Calculated properties

Formula, Space group, System, observed, Theory, Remark, Result
Si₉Sn, "Cm, no. 8", -, -, HSEsol, -, calculated maximum bandgap in the neighbourhood of the Fermi energy 0.372 eV; calculated highest occupied to lowest unoccupied eigenvalue gap 0.372 eV
Cs2YAgF6, Fm-3m, "Cd substituting for Ag, 1 in 4", -, DFT (PBE), -, calculated maximum bandgap in the neighbourhood of the Fermi energy 2.239 eV; calculated highest occupied to lowest unoccupied eigenvalue gap 0.067 eV
Al₃As₆B₂Ga, "Cm, no. 8", "neutral B-site vacancy (site 2 of 2), 36-atom cell", -, PBE+D4, -, calculated maximum bandgap in the neighbourhood of the Fermi energy 0.582 eV; calculated highest occupied to lowest unoccupied eigenvalue gap 0.000 eV
HfSe₂, -, "I incorporated on the Se sublattice in a sheet, under -0.8% of biaxial strain in its plane, 1 in 24", -, DFT (PBEsol), -, calculated maximum bandgap in the neighbourhood of the Fermi energy 0.328 eV; calculated highest occupied to lowest unoccupied eigenvalue gap 0.000 eV
InN₄Sc₃, "R3̄m, no. 166", "O incorporated on the N sublattice (next to 3 In and 3 Sc), 1 in 16", -, DFT-LDA, -, calculated maximum bandgap in the neighbourhood of the Fermi energy 0.573 eV; calculated highest occupied to lowest unoccupied eigenvalue gap 0.000 eV
HfZrO4, I41/a, "Ta substituting for Hf, 1 in 4", -, DFT (PBE), -, calculated maximum bandgap in the neighbourhood of the Fermi energy 3.932 eV; calculated highest occupied to lowest unoccupied eigenvalue gap 0.000 eV
AuBr, -, "I incorporated on the Br sublattice in a sheet, 1 in 18", -, HSE06 hybrid DFT, -, calculated maximum bandgap in the neighbourhood of the Fermi energy 3.080 eV; calculated highest occupied to lowest unoccupied eigenvalue gap 3.080 eV
GeSi2N4, Pm, "Al substituting for Si (site 1 of 4), 1 in 8", -, DFT (PBE), "doubtful: the moment doesn't fit the electron count, so bands are partly filled on this k-mesh", calculated maximum bandgap in the neighbourhood of the Fermi energy 3.513 eV; calculated highest occupied to lowest unoccupied eigenvalue gap 0.000 eV
MgO₂Zn, "P3m1, no. 156", under +0.8% of biaxial strain in the (0001) plane, "Mg0.5Zn0.5O (alloy): band gap = 4.5 eV (film, metastable solid solution)", HSEsol, -, calculated maximum bandgap in the neighbourhood of the Fermi energy 3.280 eV; calculated highest occupied to lowest unoccupied eigenvalue gap 3.280 eV
LaH2F, P6/mmm, -, -, HSEsol, -, calculated maximum bandgap in the neighbourhood of the Fermi energy 3.156 eV; calculated highest occupied to lowest unoccupied eigenvalue gap 3.156 eV
MoS₃SeW, "P3m1, no. 156", "neutral S-site vacancy (site 2 of 6), 36-atom cell", -, HSE06@PBE, -, calculated maximum bandgap in the neighbourhood of the Fermi energy 0.974 eV; calculated highest occupied to lowest unoccupied eigenvalue gap 0.974 eV
orthorhombic perovskite BaO₃Ti, -, "Sr incorporated on the Ba sublattice, 1 in 8", "BaO3Ti (perovskite): band gap = 3.2 eV (approximate, undoped)", DFT-LDA, -, calculated maximum bandgap in the neighbourhood of the Fermi energy 2.018 eV; calculated highest occupied to lowest unoccupied eigenvalue gap 2.018 eV
As₂BGa, "R3m, no. 160", -, -, DFT-LDA, -, calculated maximum bandgap in the neighbourhood of the Fermi energy 0.208 eV; calculated highest occupied to lowest unoccupied eigenvalue gap 0.208 eV
HfO₈Zr₃, "P4̄2m, no. 111", -, -, DFT (PBEsol), -, calculated maximum bandgap in the neighbourhood of the Fermi energy 4.137 eV; calculated highest occupied to lowest unoccupied eigenvalue gap 4.137 eV
MoSe₈W₃, "P6̄m2, no. 187", "P incorporated on the Se sublattice (site 2 of 4), 1 in 32", -, rVV10, -, calculated maximum bandgap in the neighbourhood of the Fermi energy 0.474 eV; calculated highest occupied to lowest unoccupied eigenvalue gap 0.000 eV
GaInS₃, "R32, no. 155", -, GaInS3 (P61): band gap = 2.73 eV (imaging spectroscopic ellipsometry), r²SCAN0, "doubtful: the k-points may have missed a band edge, or a crossing of bands", calculated maximum bandgap in the neighbourhood of the Fermi energy 2.645 eV; calculated highest occupied to lowest unoccupied eigenvalue gap 2.645 eV
AlInN₃Y, "P3m1, no. 156", "Ti incorporated on the Al sublattice, 1 in 9", -, PBE0+D3(BJ), "doubtful: the step to a band edge, which was taken from another method's bands, may not hold here", calculated maximum bandgap in the neighbourhood of the Fermi energy 1.749 eV; calculated highest occupied to lowest unoccupied eigenvalue gap 1.749 eV
GeN₈Si₅, "R3̄m, no. 166", "neutral N-site vacancy (next to 1 Ge and 3 Si), 28-atom cell", -, DFT (PBE), -, calculated maximum bandgap in the neighbourhood of the Fermi energy 0.844 eV; calculated highest occupied to lowest unoccupied eigenvalue gap 0.000 eV
BNa₃P₂, "P2₁/c, no. 14", "Ge incorporated on the P sublattice (site 2 of 2), 1 in 8", -, MS2, -, calculated maximum bandgap in the neighbourhood of the Fermi energy 1.607 eV; calculated highest occupied to lowest unoccupied eigenvalue gap 0.000 eV
Al₂GeO₇Si, "Cm, no. 8", -, -, mBJ, -, calculated maximum bandgap in the neighbourhood of the Fermi energy 5.723 eV; calculated highest occupied to lowest unoccupied eigenvalue gap 5.723 eV
Cd8S7Se, Cmmm, "P substituting for S (site 2 of 3), 7.14% P", -, HSE06 hybrid DFT, -, calculated maximum bandgap in the neighbourhood of the Fermi energy 0.543 eV; calculated highest occupied to lowest unoccupied eigenvalue gap 0.000 eV
4H-CGe, "P6₃mc, no. 186", under -2% of biaxial strain in the (0001) plane, -, HSE06+D3(BJ), -, calculated maximum bandgap in the neighbourhood of the Fermi energy 2.865 eV; calculated highest occupied to lowest unoccupied eigenvalue gap 2.865 eV
AlB₄GaN₆, "P3m1, no. 156", "Pb incorporated on the Al sublattice, 1 in 4", -, HSE06@PBE, -, calculated maximum bandgap in the neighbourhood of the Fermi energy 1.423 eV; calculated highest occupied to lowest unoccupied eigenvalue gap 1.346 eV; cell spin magnetic moment 1 μB; max. atomic spin moment ms 0.169 μB
ilmenite-type ZnSiO3, R-3, "neutral Zn-on-Si antisite, 40-atom cell", -, HSE06 hybrid DFT, -, calculated maximum bandgap in the neighbourhood of the Fermi energy 4.138 eV; calculated highest occupied to lowest unoccupied eigenvalue gap 0.988 eV; cell spin magnetic moment 2 μB; max. atomic spin moment ms 0.223 μB
Cd₆Te₇Zn, "Cm, no. 8", "In incorporated on the Cd sublattice (site 6 of 6), 8.33% In", -, mBJ, -, calculated maximum bandgap in the neighbourhood of the Fermi energy 1.421 eV; calculated highest occupied to lowest unoccupied eigenvalue gap 0.000 eV
CrKO₂, "C2/m, no. 12", -, -, HSEsol, -, calculated maximum bandgap in the neighbourhood of the Fermi energy 4.441 eV; calculated highest occupied to lowest unoccupied eigenvalue gap 4.441 eV; max. atomic spin moment ms 2.494 μB
ZrSnS3Se, P3m1, "neutral S interstitial, 24-atom cell", -, HSE06@PBE, -, calculated maximum bandgap in the neighbourhood of the Fermi energy 1.447 eV; calculated highest occupied to lowest unoccupied eigenvalue gap 1.447 eV
Al₂GaN₃, "P2, no. 3", "S incorporated on the N sublattice (next to 2 Al and 2 Ga), 1 in 12", "Al2GaN3 (alloy, P63mc): band gap = 4.87 eV (film, optical transmittance and reflectance)", PBEsol+D3, -, calculated maximum bandgap in the neighbourhood of the Fermi energy 2.474 eV; calculated highest occupied to lowest unoccupied eigenvalue gap 0.000 eV
cadmium thiogallate (CdGa₂S₄), -, "Cl incorporated on the S sublattice, 1 in 20", "undoped CdGa2S4 (I-4): band gap = 3.44 eV (single crystal, photoelectric measurements)", DFT (PBEsol), -, calculated maximum bandgap in the neighbourhood of the Fermi energy 1.933 eV; calculated highest occupied to lowest unoccupied eigenvalue gap 0.000 eV
layered Li₂MnO₃, "C2/m, no. 12", "neutral Li-site vacancy (site 3 of 3), 36-atom cell", "undoped Li2MnO3 (C2/m): optical gap = 2.03 eV (roughly, at an unstated temperature, from the optical absorption edge)", WC, -, calculated maximum bandgap in the neighbourhood of the Fermi energy 1.644 eV; calculated highest occupied to lowest unoccupied eigenvalue gap 0.000 eV
B5N2P2As, Cm, -, -, HSE06@PBE, -, calculated maximum bandgap in the neighbourhood of the Fermi energy 0.924 eV; calculated highest occupied to lowest unoccupied eigenvalue gap 0.924 eV
K₂NbO₆Ta, "Pm, no. 6", "neutral O-site vacancy (site 2 of 5), 30-atom cell", undoped KTa0.5Nb0.5O3 (alloy): band gap = 3.6 eV, HSE06 hybrid DFT, "doubtful: the moment doesn't fit the electron count, so bands are partly filled on this k-mesh", calculated maximum bandgap in the neighbourhood of the Fermi energy 2.745 eV; calculated highest occupied to lowest unoccupied eigenvalue gap 0.000 eV; cell spin magnetic moment 0.749 μB; max. atomic spin moment ms 0.168 μB